First-principles data

ZnCu4Hf in F-43m, neutral v_{Hf}, 24-atom host supercell | DFT (r2SCAN) | mean outward shift of the defect site's first shell of neighbours: -0.033 Å | largest shift of a host atom: 0.180 Å
AgGaTe2 in I-42d, Li substituting for Ag, 1 in 8 | hybrid DFT (HSE06) | calculated widest gap near the Fermi level: 1.338 eV | calculated gap between filled and empty levels: 1.338 eV [lab value: undoped AgGaTe2 (I-42d): band gap = 1.36 eV]
BaCaIr2N2 in P-4m2, neutral Ir interstitial, 24-atom cell | r2SCAN+D3(BJ)-ATM+SOC | density of states within about 0.4 eV of the Fermi level: 0.330 states/eV per atom
Sc5Pt4Zn in P4/mmm | PET-OMat-S (machine-learned potential) | lowest optical phonon at the zone centre (negative if imaginary): 43.87 cm⁻¹
Sn2CdMg3O8 in Pm | HSE06+BSE | refractive index at 589 nm with excitons: 1.954
Al4Fe5Si in P4/mmm, neutral Fe_{Al} (14-fold site), vs. pure elements, 40 atoms/cell | DFT (r2SCAN) (remark: doubtful: it includes the strain energy of another functional's geometry) | formation energy: 0.77 eV
MoYO3(1 0 0) surface in Pnma, film thickness 11.8 Å | DFT (r2SCAN) (remark: not the ground state) | largest spin moment on one atom: 1.860 μB
Cd3Mg3S2Se4 in Cm, neutral v_{Mg} (site 2 of 3), 36-atom host supercell | hybrid DFT (HSE06) | calculated widest gap near the Fermi level: 1.993 eV | calculated gap between filled and empty levels: 0.085 eV | net spin moment of the cell: 2 μB | largest spin moment on one atom: 0.430 μB
CoIr2Ge4(1 1 0) surface in C2/m, film thickness 9.8 Å | r2SCAN+rVV10 (remark: doubtful: it includes the strain energy of another functional's geometry) | surface energy: 1.81 J/m²
HfSn2SiO8 in Immm | DFT (PBEsol) | calculated band gap: 2.06 eV
Al4AgCuNi6 in I4/mmm | WC (remark: doubtful: it includes the strain energy of another functional's geometry) | energy of mixing from Ni3CuAl2 and Ni3AgAl2 in the P4/mmm structure: 20.08 meV/atom
CoIrHfSc in F-43m | BEEF-vdW | density of states within about 0.2 eV of the Fermi level: 0.462 states/eV per atom | mean Fermi velocity: 4.035 10⁵ m/s | spin polarisation near the Fermi level: 43.98 % | largest spin moment on one atom: 1.143 μB
Pt2TiMgSr(1 0 0) surface in I-4m2, film thickness 8.5 Å | r2SCAN+SOC | density of states within about 0.2 eV of the Fermi level: 0.943 states/eV per atom
FeC6Sn2N6 in P-3, 2D form, 1-layer slab | PBEsol+DMFT | largest lasting moment of a d shell in the paramagnet: 0.054 μB | largest instantaneous moment of a d shell: 1.434 μB
Sr6GeO8 in Fm-3m | r2SCAN+D3(BJ)-ATM | calculated widest gap near the Fermi level: 2.102 eV | calculated gap between filled and empty levels: 2.102 eV
Si8Ge5Sn3 in P3m1, Mn substituting for Si (site 5 of 8), 1 in 24 | DFT (r2SCAN) | lattice constant a: 4.042 Å | lattice constant c: 26.60 Å | mean distance from the doped site to its 4 nearest neighbours: 2.469 Å | change in volume per atom: 0.350 %